Calculated properties

AlGa3S6 [P1, #1]; PET-OMat-S+D3(BJ) (machine-learned potential); mean atomic volume 21.3 Å^3/atom
Sr2Zn3CdO6 [C2]; HISS+SOC; mean atomic volume 12.8 Å^3/atom
alpha-cristobalite GeO2 [P41212], +2% biaxial strain in the (110) plane; GGA-PBEsol; mean atomic volume 15.3 Å^3/atom [lab value: unstrained GeO2 (P42/mnm): volume 9.26 Å³/atom (diffraction)]
AuAg3In2 [Amm2, #38]; r²SCAN; mean atomic volume 18.9 Å^3/atom
Ag2ZnSiTe4 [I-42m, #121]; HSE; mean atomic volume 30.2 Å^3/atom
SrCaHf2N4 [P4mm, #99]; DFT-LDA; mean atomic volume 15.5 Å^3/atom
NiCu2Al [P4/mmm, #123]; r2SCAN+rVV10; mean atomic volume 11.5 Å^3/atom
ErPdCu4 [F-43m, #216]; r²SCAN; mean atomic volume 14.2 Å^3/atom
In3AlS6 [Cm]; r2SCAN+D3(BJ); mean atomic volume 22.4 Å^3/atom
ScAu2Sn [I4/mmm, #139]; AM05; mean atomic volume 19.1 Å^3/atom
NiAs-type IrSn, biaxial ε∥ = +0.5%, (11-20) plane; HSE; mean atomic volume 19.3 Å^3/atom [lab value: unstrained IrSn (P63/mmc): volume 19.05 Å³/atom (diffraction)]
Li2O (lithium oxide) [Pnma, #62]; MACE-MPA-0 (machine-learned potential); mean atomic volume 8.1 Å^3/atom [lab value: Li2O (Fm-3m): volume 8.23 Å³/atom (diffraction)]
In3Ga2P3As2 [R3m, #160]; r²SCAN; mean atomic volume 24.6 Å^3/atom
LaZn2Al2 [I4/mmm, #139]; SevenNet-0 (machine-learned potential); mean atomic volume 20.0 Å^3/atom [lab value: volume 20.29 Å³/atom (diffraction)]
Ba2ZnO3 [Cmc21]; GGA-PBEsol; mean atomic volume 17.7 Å^3/atom [lab value: Ba2ZnO3 (C2/c): volume 17.36 Å³/atom (diffraction)]
InAl3SbAs3 [Pm, #6]; HSE; mean atomic volume 25.8 Å^3/atom
scheelite-type scandium vanadate; SevenNet-0+D3(BJ) (machine-learned potential); mean atomic volume 10.6 Å^3/atom [lab value: ScVO4 (I41/amd): volume 11.79 Å³/atom (296 K, diffraction)]
KAsS2 [P-3m1, #164]; GGA-PBEsol; mean atomic volume 22.6 Å^3/atom
Ta2AgAl5 [P4/mmm]; EAM (force field); mean atomic volume 16.9 Å^3/atom
InAl3P2As2 [P-4m2, #115], uniaxially strained by +2% along [110]; PET-OMAD-S (machine-learned potential); mean atomic volume 22.9 Å^3/atom
LiClF6 [R-3, #148]; GGA-PBEsol (remark: doubtful); mean atomic volume 17.0 Å^3/atom
La2IrNi [R3m]; rVV10; mean atomic volume 28.2 Å^3/atom
Ge4S7Te [R3m, #160]; HSE; mean atomic volume 20.7 Å^3/atom
Hf4N2AsSb [P-6m2, #187]; SevenNet-l3i5 (machine-learned potential) (remark: doubtful: it relaxed to a cell whose proportions differ from the given one's by over 8%); mean atomic volume 16.1 Å^3/atom
NaSr2AcTe3Se [Pm, #6]; r²SCAN; mean atomic volume 35.5 Å^3/atom
LuTiSbO6 [P312]; SevenNet-0 (machine-learned potential); mean atomic volume 12.4 Å^3/atom
Ca2CuBi [Immm, #71]; vdW-DF3-opt2; mean atomic volume 25.8 Å^3/atom
MnHfF6 [R-3]; HSE; mean atomic volume 17.5 Å^3/atom
Cu2Co2PtNi [P4/mmm, #123], biaxial ε∥ = +1%, (001) plane; OFR2; mean atomic volume 11.7 Å^3/atom
Hf3BN2 [Immm, #71]; TM; mean atomic volume 12.2 Å^3/atom
TaTiMo10 [C2/m, #12]; EAM (force field); mean atomic volume 15.9 Å^3/atom
AlCl3 (aluminium chloride) [R-3, #148], pressurized to 6 GPa; optB88-vdW; mean atomic volume 18.9 Å^3/atom [lab value: AlCl3 (C2/m) at ambient pressure: volume 22.09 Å³/atom (diffraction)]